{"formula": "rock salt yttrium monosulfide", "case": "at 1.5 GPa", "xc": "r²SCAN", "volume per atom [A^3/atom]": 21, "experimental value": "YS (Fm-3m) at ambient pressure: volume = 20.65 Å³/atom (diffraction)"}
{"formula": "Al2AsN", "sg": "P-4m2", "xc": "GGA-PBEsol", "average DOS within approximately ±0.4 eV of the Fermi level [states/eV per atom]": 0.205, "maximum zone-centre phonon frequency ω_max of the modelled cell [1/cm]": 524.5, "mixing enthalpy with respect to F-43m AlAs and F-43m AlN [meV atom⁻¹]": 356.5}
{"formula": "magnesium antimonide", "sg": "P-3m1", "case": "-1.5% uniaxial strain along [11-20]", "xc": "r²SCAN", "volume per atom [A^3/atom]": 26, "experimental value": "unstrained Mg3Sb2 (P-3m1): volume = 26.18 Å³/atom (diffraction)"}
{"formula": "ZnHgP", "sg": "F-43m", "xc": "r²SCAN", "crystal density [g/cm3]": 7.963, "mean NN distance [angstrom]": 2.719, "unit cell dimension a [angstrom]": 6.280, "mean distance d_avg of the 4 nearest atoms from the Hg site [angstrom]": 2.719}
{"formula": "rock salt strontium selenide", "sg": "Fm-3m", "xc": "HSE", "calculated minimum direct band gap [eV]": 3.678, "experimental value": "smallest direct gap = 4.47 eV (NaCl type, single crystal, 2 K, direct gap at X point)"}
{"formula": "BAl2PAs2", "sg": "P3m1", "xc": "GGA-PBEsol", "directional harmonic mean hole mass ⟨1/mh*⟩⁻¹ [m₀]": 0.242, "GH [GPa]": 51.37, "Hill Young's modulus EH [GPa]": 129.1, "elastic tensor component C11 [GPa]": 155.5, "elastic tensor component C12 [GPa]": 48.36}
{"formula": "TiMoN2", "sg": "P-6m2", "xc": "SevenNet-l3i5 (machine-learned potential)", "remark": "without LO-TO splitting", "highest phonon wavenumber at q = 0 (without LO–TO splitting) [1/cm]": 639}
{"formula": "MgPdSb", "sg": "F-43m", "case": "on the lattice of MgNiSb", "xc": "LDA", "average DOS within approximately ±0.2 eV of the Fermi level [states/eV per atom]": 0.346, "Fermi-surface average of vF [10⁵ m/s]": 9.211}